DFT results

SCAN gives a neutral vacant Mg site (Va_Mg) (site 2 of 2) in Mg4SnSiO8 (P3m1) (42-atom cell) a total spin moment per cell of 2 μB and a largest local spin magnetic moment μ_spin of 0.467 μB.

DFT (PBEsol) gives TaCo2Al (Fm-3m) a total spin moment per cell of 15.39 μB and a largest local spin magnetic moment μ_spin of 0.978 μB. In the lab, it shows an ordered moment of 0.75 μB (for Co).

r2SCAN meta-GGA gives a neutral Sb antisite on the Ga site (Sb_Ga) in GaAl3As2Sb2 (P-4m2) (32-atom cell) a total spin moment per cell of 0.000 μB and a largest local spin magnetic moment μ_spin of 0.000 μB.

PBEsol+SOC gives Re replacing Ge (Re_Ge) in cristobalite-like germanium diselenide (I-42d) (1 in 10) a total spin moment per cell of 0.950 μB, a largest local spin magnetic moment μ_spin of 0.470 μB and a maximum absolute m_orb over all atomic sites of 0.004 μB.

PBEsol+D3(BJ) gives a neutral Li vacancy in NaLiSiH6 (P312) (72-atom cell) a total spin moment per cell of 1 μB and a largest local spin magnetic moment μ_spin of 0.060 μB.

r2SCAN meta-GGA gives a neutral Ca antisite on the Mn site (Ca_Mn) in Ca2MnWN4 (Pmn21) (32-atom cell) a total spin moment per cell of 5 μB and a largest local spin magnetic moment μ_spin of 3.991 μB.

DFT (PBEsol) predicts that a neutral vacant Sr site (Va_Sr) (site 3 of 3) in Sr6Sn2O (P21/c) (36-atom cell) (remark: doubtful: the run may have ended in a false, metastable or unconverged electronic or spin state) has a total spin moment per cell of 0.000 μB and a largest local spin magnetic moment μ_spin of 0.030 μB.

r2SCAN+D3(BJ) gives F substituting for O (site 1 of 3) in IrS2O8 (C2/m) (1 in 24) a total spin moment per cell of 2 μB and a largest local spin magnetic moment μ_spin of 0.421 μB.